Calculations on 1T-PtSe2 with PBE+D3(BJ) yield an elastic modulus C13 of 42.92 GPa, an elastic modulus C33 of 61.72 GPa, an elastic modulus C44 of 45.09 GPa and a polycrystalline Poisson's ratio ν (Hill average) of 0.242. In experiments on PtSe2 (layered, P-3m1), the C33 is 31.8 GPa (film, low-frequency Raman and coherent phonon spectroscopy).
With PET-OMat-S (machine-learned potential), we obtain for hexagonal indium gallium aluminum phosphide (InGaAlP3) in P6_3mc (remark: without LO-TO splitting) a maximum zone-center phonon frequency (no LO-TO splitting) of 436 cm⁻¹.
With DFT-PBE, we obtain for Ga4Sb3Bi in P-4m2 a formation enthalpy of -0.1 eV per atom.
Calculations on trigonal S in P3_121 with PBE+SOC (remark: without LO-TO splitting) yield a maximum zone-center phonon frequency (no LO-TO splitting) of 488 cm⁻¹. In the lab, S (Fddd) shows a highest zone-centre phonon of 476.8 cm⁻¹ (vibrational spectroscopy below 20 K).
Calculations on rhombohedral ordered ZnS0.5Te0.5 in R3m (+2.25% uniaxial deformation along [0001]) with MACE-MPA-0 (machine-learned potential) yield a cell volume per atom of 25 Å³/atom.
Calculations on tetragonal Al3As2Sb in I-4m2 with SevenNet-l3i5 (machine-learned potential) yield a frequency of the lowest Γ-point optical mode (negative values denote imaginary frequencies) of 77.64 cm⁻¹.
Calculations on triclinic ordered Ba0.75Sr0.25MoO4 in P1 (under biaxial strain of -0.75% in the (010) plane) with PET-OMAD-S (machine-learned potential) yield a cell volume per atom of 16 Å³/atom.
Calculations on orthorhombic Mn-Fe-Ni compound MnFeNi in Imm2 (under biaxial strain of +2.4% in the (001) plane) with vdW-DF-cx (remark: doubtful: the average over energy may be far from the value at the Fermi level itself, and can even change the other way) yield a DOS near EF (about ±0.2 eV) of 1.483 states/eV per atom.
Calculations on hexagonal gallium vanadium nitride (Ga3V3N8) in P-6 (+0.8% uniaxial deformation along [11-20]) with DFT-PBEsol yield a ΔE vs. the undeformed cell of 0.279 meV per atom and a uniaxial normal stress (compression negative) of 0.889 GPa.
With DFT-PBEsol, we obtain for CPb2 in Imma a cell volume per atom of 24 Å³/atom.
Calculations on B2 TiPt with DFT (LDA) yield a DOS near EF (about ±0.2 eV) of 1.413 states/eV per atom and an average electron speed at the Fermi level of 3.938 10⁵ m/s.
With TPSS, we obtain for trigonal PbSiGe2 in P3m1 (pressure: 1.5 GPa) a DOS at EF of 0.211 states/eV per atom and an average electron speed at the Fermi level of 4.458 10⁵ m/s.
Calculations on rhombohedral ordered GaP0.5Sb0.5 in R-3m with rSCAN (remark: doubtful: it includes the strain energy of another functional's geometry) yield a formation enthalpy of 0.0 eV per atom.
With LAK, we obtain for Sc2GaAl2Sb5 in P1 (Cm order with 42% unlike pairs) (remark: doubtful: it includes the strain energy of another functional's geometry) a total energy with respect to the Imm2-ordered phase of 2.383 meV per atom.
Calculations on trigonal hafnium tin sulfide (HfSnS4) in P-3m1 (biaxially strained by +2.4% in the (0001) plane, cell otherwise fixed) with PBE0 yield a calculated minimum direct band gap of 3.281 eV.
With DFT (LDA), we obtain for orthorhombic Au-Cu-In-Sn compound Au2CuInSn4 in Pmn2_1 a DOS near EF (about ±0.4 eV) of 0.388 states/eV per atom.
Calculations on ZrGeO4 in Cmmm (at 1.5 GPa) with PET-OMat-S (machine-learned potential) yield a cell volume per atom of 11 Å³/atom. In the lab, ZrGeO4 (I41/a) at ambient pressure shows a volume of 10.41 Å³/atom (diffraction).
Calculations on rhombohedral lithium vanadium selenide (LiVSe2) in R-3m with PET-OMat-S (machine-learned potential) yield a cell volume per atom of 19 Å³/atom.
Calculations on L11 NiCu (pressure: 1.5 GPa) with DFT-PBEsol yield an average electron speed at the Fermi level of 3.535 10⁵ m/s and a largest local spin magnetic moment μ_spin of 0.103 Bohr magnetons.
With DFT-r2SCAN, we obtain for monoclinic ordered NbAs0.5P0.5 in Cm a unit-cell edge length a of 12.09 Å, a lattice parameter b of 3.386 Å, a lattice constant c of 10.22 Å, a mass density of 7.236 g/cm^3, a ⟨dNN⟩ of 2.558 Å and an angle between the a and c axes of the conventional cell of 106.3 deg.
With r2SCAN+D3(BJ), we obtain for B4N3P in R-3m (+1.5% shear strain between [1-100] and [11-20]) (remark: doubtful) a directional harmonic mean hole mass ⟨1/mh*⟩⁻¹ of 1.026 mₑ.
Calculations on monoclinic ordered InGa0.5Al0.5O3 in Cm with MACE-MPA-0 (machine-learned potential) yield a cell volume per atom of 13 Å³/atom.
Calculations on GeZnO2 in Pmma with DFT (LDA) yield a formation enthalpy of -1.2 eV per atom.
Calculations on fluorite-type CrH2 (using the VH2 cell parameters) with DFT-PBEsol yield a DOS near EF (about ±0.2 eV) of 0.656 states/eV per atom, an average electron speed at the Fermi level of 2.908 10⁵ m/s, a spin polarization ratio near the Fermi energy of 33.49 % and a largest local spin magnetic moment μ_spin of 1.054 Bohr magnetons.
Calculations on hexagonal tungsten molybdenum rhenium sulfide (W2MoReS8) in P-6m2 with PBE+D3(BJ) yield a net magnetization of 0.0 μ_B/atom.
With PBE+U, we obtain for monoclinic lithium silver manganese fluoride (LiAgMn2F6) in P2_1/m a net magnetization of 0.0 μ_B/atom.
With DFT-PBE, we obtain for trigonal ordered ScIn0.5Ga0.5O3 in P-3m1 (-0.75% uniaxial deformation along [0001]) a ⟨ε⊥⟩ of 0.137 %.
With DFT-r2SCAN, we obtain for trigonal vanadium tantalum niobium nitride (VTa2NbN4) in P3m1 (pressure: 3 GPa) a ΔV/V of -1.195 %.
With PBE+U, we obtain for triclinic NaFeGe3O8 in P-1 a largest local spin magnetic moment μ_spin of 4.260 Bohr magnetons.
With PET-OMAD-S (machine-learned potential), we obtain for CdZn5O6 in Cm a cell volume per atom of 12 Å³/atom.
With DFT (LDA), we obtain for Zr10SiAsSb6 in P-31m a cell volume per atom of 20 Å³/atom.
Calculations on monoclinic hafnium tantalum carbide (HfTa4C5) in C2/m with DFT-PBEsol yield a minimum distance from Hf to its nearest neighbors of 2.259 Å and a distance from Hf to its farthest first-shell neighbor of 2.265 Å.